Simulation summary

When NbO2F in Cmcm is calculated with DFT (r2SCAN), the bulk modulus B_0 is 96 GPa. Experiment gives NbO2F (alloy, Pm-3m) a bulk modulus of 24.8 GPa (synchrotron X-ray diffraction in a diamond anvil cell).
When Al2Sb3F15 in R3 is calculated with DFT (r2SCAN), the mean atomic volume is 15 A^3/atom.
When V4PbO9 in P4/n is calculated with r²SCAN+U, the bulk modulus B_0 is 50 GPa.
When MnIr2Ga4 in R-3m is calculated with DFT (r2SCAN), the net magnetization is 0.5 Bohr magnetons per atom.
We ran DFT (r2SCAN) on Zr4MoC5 in R-3m and found that its heat of formation is -0.8 eV per atom.
We ran r²SCANh on TcCr2O6 in P-31m (remark: the magnetic order is undecided) and found that its maximum local magnetic moment is 2.25 Bohr magnetons, its magnetic polarization J is 0.13 T and its E(lowest non-FM order) − E(FM) is -42 meV per magnetic atom.
We ran r²SCAN+rVV10 on Mo2BiO7 in P4/nbm and found that its heat of formation is -1.9 eV per atom.
When Nb5Si3 in I4/mcm is calculated with DFT (r2SCAN), the density is 7.07 g/cm³, the signed distance to the hull of all other phases (positive above) is -61 meV atom⁻¹, the atomization energy per atom is 6.51 eV per atom and the DOS at the Fermi level is 0.37 per eV per atom. Measurements on it find a density of 7.16 g/cm³.
When Fe2S3 in Cmc21 is calculated with r²SCAN+rVV10, the density is 3.34 g/cm³, the signed distance to the hull of all other phases (positive above) is 116 meV atom⁻¹ and the atomization energy per atom is 4.26 eV per atom. As measured, Fe2S3 (phase not stated) has a density of 4.3 g/cm³ (293 K).
When NiNaPO4 in Fdd2 is calculated with r²SCAN+U, the density is 3.87 g/cm³ and the signed distance to the hull of all other phases (positive above) is 49 meV atom⁻¹.
We ran DFT (r2SCAN) on MnSi2B12 in Pnma and found that its calculated VBM–CBM gap is 1.7 eV.
When InNbRuS5 in I41/amd is calculated with r²SCAN+rVV10, the mean atomic volume is 20 A^3/atom.
When RhOF in Pnma is calculated with DFT (r2SCAN), the shear modulus G is 35 GPa and the E-modulus is 91 GPa.
We ran DFT (r2SCAN) on Fe3Cu2S3 in I-4m2 and found that its heat of formation is -0.1 eV per atom.
We ran r²SCAN+U on TiNi2O4 in Fd-3m and found that its heat of formation is -2.1 eV per atom.
We ran DFT (PBEsol) on TaGaO4 in I41/a and found that its mean atomic volume is 10 A^3/atom.
We ran DFT (r2SCAN) on Zr3O2 in P6122 and found that its heat of formation is -2.3 eV per atom.
When PtZr4Si4 in Amm2 is calculated with DFT (r2SCAN), the mean atomic volume is 17 A^3/atom.
When ScSiO2N in Pna21 is calculated with DFT (r2SCAN), the net magnetization is 0.0 Bohr magnetons per atom.
When NbNi2Si in P21 is calculated with DFT (r2SCAN), the mean atomic volume is 12 A^3/atom.
We ran r²SCAN+U on NiGeWO6 in Pbcn and found that its maximum local magnetic moment is 1.70 Bohr magnetons, its magnetic polarization J is 0.00 T and its E(lowest non-FM order) − E(FM) is -4 meV per magnetic atom.
When CoLiBr2F in Ibam is calculated with r²SCAN+U, the net magnetization is 0.0 Bohr magnetons per atom.
We ran DFT (r2SCAN) on ScFe2 in Fd-3m and found that its heat of formation is -0.2 eV per atom.
When AlMn3Ti2 in Cmcm is calculated with DFT (r2SCAN) (remark: the magnetic order is undecided), the net magnetization is 0.2 Bohr magnetons per atom.